Compound & Symmetry & Case & Functional & Volume [Å³/atom] & measured \\
\hline
rock-salt LiCl & - & +3% biaxial strain in the (110) plane & PBEsol & 16.9 & unstrained LiCl (Fm-3m): volume 17.00 Å³/atom (diffraction) \\
Al$_{2}$Mo & P4/mmm & - & PBE & 19.3 & - \\
B2 PtAl & Pm-3m & - & PET-OMAD-S (machine-learned potential) & 14.3 & - \\
GaN & - & -1.5% biaxial strain in the (0001) plane & PET-MAD-S 1.6 (machine-learned potential) & 11.1 & unstrained GaN (P63mc): volume 11.52 Å³/atom (diffraction) \\